With r²SCAN, we obtain for Ir$_{2}$AgCuAl$_{12}$ (P3m1, #156) (external pressure of 10 GPa) a lattice parameter a of 4.238 Å, a lattice parameter c of 15.03 Å, a ρ$_{calc}$ of 6.247 g/cm^3, a mean nearest-neighbor separation of 2.464 Å, a shortest Ir–neighbor distance in the first coordination shell of 2.438 Å and a distance from Ir to its farthest first-shell neighbor of 2.844 Å.

Calculations on a 2D sheet of LuNbS6 (uniaxially strained in-plane by -1.5%, normal to a shortest lattice vector) with PBEsol yield a lattice parameter a of 3.441 Å, a b of 4.968 Å, a mean nearest-neighbor separation of 2.308 Å, a separation of the outermost nuclei along the surface normal of 6.160 Å, a shortest Nb–neighbor distance in the first coordination shell of 2.494 Å and a distance from Nb to its farthest first-shell neighbor of 2.612 Å.

With PBEsol, we obtain for In4ScAlN6 (P3m1) a lattice parameter a of 3.456 Å, a lattice parameter c of 16.72 Å, a ρ$_{calc}$ of 5.909 g/cm^3, a mean nearest-neighbor separation of 2.070 Å, a shortest In–neighbor distance in the first coordination shell of 2.127 Å and a distance from In to its farthest first-shell neighbor of 2.189 Å.

With PBE, we obtain for Li2CuW2O8 (P-1) a lattice parameter a of 5.092 Å, a b of 5.475 Å, a lattice parameter c of 5.972 Å, a ρ$_{calc}$ of 6.503 g/cm^3, a mean nearest-neighbor separation of 1.888 Å and a shortest Li–neighbor distance in the first coordination shell of 2.019 Å. In the lab, it shows a = 4.962, b = 5.492, c = 5.884 Å (powder XRD, on the paper's own axes).

With PBEsol, we obtain for SnSSe (R3m) (-1.6% uniaxial strain along [1-100]) a lattice parameter a of 7.420 Å, a lattice parameter c of 18.36 Å, a ρ$_{calc}$ of 5.174 g/cm^3, a mean nearest-neighbor separation of 2.614 Å, a shortest Sn–neighbor distance in the first coordination shell of 2.570 Å and a distance from Sn to its farthest first-shell neighbor of 2.712 Å.

With PBEsol, we obtain for LiCuIn$_{2}$Te$_{4}$ (I$\bar{4}$, #82) ((001)-plane biaxial strain: +1%) a lattice parameter a of 6.316 Å, a lattice parameter c of 12.46 Å, a ρ$_{calc}$ of 5.416 g/cm^3, a mean nearest-neighbor separation of 2.645 Å, a shortest Te–neighbor distance in the first coordination shell of 2.565 Å and a distance from Te to its farthest first-shell neighbor of 2.821 Å.

With rev-vdW-DF2, we obtain for Sn2AsBr (Pmn21) a lattice parameter a of 4.181 Å, a b of 11.52 Å, a ρ$_{calc}$ of 5.557 g/cm^3, a mean nearest-neighbor separation of 2.787 Å, a shortest Br–neighbor distance in the first coordination shell of 2.921 Å and a distance from Br to its farthest first-shell neighbor of 2.921 Å.

Calculations on TaW$_{2}$MoN$_{4}$ (P$\bar{3}$m1, #164) ((0001)-plane biaxial strain: -2.4%) with r²SCAN yield a lattice parameter a of 2.791 Å, a lattice parameter c of 11.74 Å, a ρ$_{calc}$ of 14.69 g/cm^3, a mean nearest-neighbor separation of 2.172 Å, a shortest N–neighbor distance in the first coordination shell of 2.160 Å and a distance from N to its farthest first-shell neighbor of 2.198 Å.

With r²SCAN, we obtain for Sc$_{3}$AlN$_{4}$ (Pmmm, #47) a lattice parameter a of 3.107 Å, a b of 4.451 Å, a lattice parameter c of 6.212 Å, a ρ$_{calc}$ of 4.211 g/cm^3, a mean nearest-neighbor separation of 2.166 Å and a shortest N–neighbor distance in the first coordination shell of 2.123 Å.

With PBE, we obtain for scandium orthoaluminate (Cm, #8) ((100)-plane biaxial strain: -2%) a lattice parameter a of 12.91 Å, a b of 3.078 Å, a lattice parameter c of 5.843 Å, a ρ$_{calc}$ of 3.541 g/cm^3, a mean nearest-neighbor separation of 1.872 Å and a shortest O–neighbor distance in the first coordination shell of 1.800 Å. In experiments on unstrained ScAlO3 (perovskite, Pnma), the density is 4.28 g/cm³.

With PBE, we obtain for MgCd$_{7}$Se$_{3}$Te$_{5}$ (Cm, #8) (+1% [010] uniaxial strain) a lattice parameter a of 14.87 Å, a b of 9.196 Å, a lattice parameter c of 7.858 Å, a ρ$_{calc}$ of 5.212 g/cm^3, a mean nearest-neighbor separation of 2.750 Å and a shortest Mg–neighbor distance in the first coordination shell of 2.666 Å.

Calculations on Cd3In2SiO8 (Cm) with PBE yield a lattice parameter a of 18.16 Å, a b of 3.352 Å, a lattice parameter c of 6.370 Å, a ρ$_{calc}$ of 6.239 g/cm^3, a mean nearest-neighbor separation of 2.019 Å and a cell angle beta (conventional cell) of 96.85 deg.

Calculations on Nb$_{4}$CP$_{3}$ (Pmmm, #47) (external pressure of 15 GPa) with PBEsol yield a lattice parameter a of 3.323 Å, a b of 4.795 Å, a lattice parameter c of 6.923 Å, a ρ$_{calc}$ of 7.173 g/cm^3, a mean nearest-neighbor separation of 2.318 Å and a shortest C–neighbor distance in the first coordination shell of 2.191 Å.

Calculations on L12 NbRu$_{3}$ (Pm$\bar{3}$m, #221) with PBEsol yield a lattice parameter a of 3.848 Å, a ρ$_{calc}$ of 11.54 g/cm^3, a mean nearest-neighbor separation of 2.721 Å, a shortest Ru–neighbor distance in the first coordination shell of 2.721 Å and a distance from Ru to its farthest first-shell neighbor of 2.721 Å.

With PBEsol, we obtain for rhombohedral perovskite potassium metaniobate a lattice parameter a of 5.651 Å, a lattice parameter c of 6.948 Å and a ρ$_{calc}$ of 4.666 g/cm^3. Measurements on KNbO3 (distorted perovskite, Amm2) find a density of 4.62 g/cm³.

Calculations on an isolated sheet of ReS4V with PBE yield a lattice parameter a of 3.127 Å, a b of 5.434 Å, a mean nearest-neighbor separation of 2.359 Å, a separation of the outermost nuclei along the surface normal of 3.061 Å, a shortest S–neighbor distance in the first coordination shell of 2.354 Å and a distance from S to its farthest first-shell neighbor of 2.382 Å.

With PBE+D3(BJ), we obtain for trigonal tellurium (-0.5% [1$\bar{1}$00] uniaxial strain) a lattice parameter a of 4.300 Å, a lattice parameter c of 5.980 Å, a ρ$_{calc}$ of 6.615 g/cm^3 and a mean strain normal to the load axis of 0.142 %. Experimentally, unstrained Te (hexagonal, P3121) has a = 4.45, c = 5.92 Å. Experimentally, unstrained Te (hexagonal-rhombohedral, metallic, P3121) has a density of 6.24 g/cm³.

Calculations on Ga$_{2}$S$_{2}$Te (I4$_{1}$md, #109) with PBE yield a lattice parameter a of 7.225 Å, a lattice parameter c of 10.35 Å, a ρ$_{calc}$ of 4.071 g/cm^3 and a mean nearest-neighbor separation of 2.377 Å.

Calculations on Pb$_{5}$STe$_{4}$ (I4/mmm, #139) with PBE yield a lattice parameter a of 4.584 Å, a lattice parameter c of 32.26 Å, a ρ$_{calc}$ of 7.734 g/cm^3, a mean nearest-neighbor separation of 3.154 Å, a shortest S–neighbor distance in the first coordination shell of 2.981 Å and a distance from S to its farthest first-shell neighbor of 3.241 Å.

Calculations on Cs2AuMnCl6 (P-3m1) (at 8 GPa) with PBE yield a lattice parameter a of 6.731 Å, a lattice parameter c of 5.874 Å, a ρ$_{calc}$ of 5.262 g/cm^3, a mean nearest-neighbor separation of 2.631 Å, a shortest Au–neighbor distance in the first coordination shell of 2.606 Å and a distance from Au to its farthest first-shell neighbor of 2.606 Å.

With PBE, we obtain for Pb2SnTiO6 (P4mm) a lattice parameter a of 5.662 Å, a ρ$_{calc}$ of 8.104 g/cm^3 and a mean nearest-neighbor separation of 2.063 Å.

With PBE, we obtain for HgZn$_{4}$Se$_{4}$Te (Imm2, #44) ((001)-plane biaxial strain: -1.2%) a lattice parameter a of 4.139 Å, a b of 4.139 Å, a lattice parameter c of 30.16 Å, a ρ$_{calc}$ of 5.821 g/cm^3, a mean nearest-neighbor separation of 2.529 Å and a shortest Te–neighbor distance in the first coordination shell of 2.631 Å.

With PBE, we obtain for Mn$_{2}$PAs (Pmc2$_{1}$, #26) ((001)-plane biaxial strain: -0.75%) a lattice parameter a of 3.280 Å, a b of 5.915 Å, a lattice parameter c of 5.355 Å, a ρ$_{calc}$ of 6.899 g/cm^3, a mean nearest-neighbor separation of 2.300 Å and a shortest As–neighbor distance in the first coordination shell of 2.346 Å.

Calculations on HfZr$_{2}$Se$_{6}$ (C2/m, #12) (+2.4% [100] uniaxial strain) with PBE+D3(BJ) yield a lattice parameter a of 19.82 Å, a b of 3.724 Å, a lattice parameter c of 6.024 Å, a ρ$_{calc}$ of 6.234 g/cm^3, a mean nearest-neighbor separation of 2.681 Å and a shortest Hf–neighbor distance in the first coordination shell of 2.669 Å.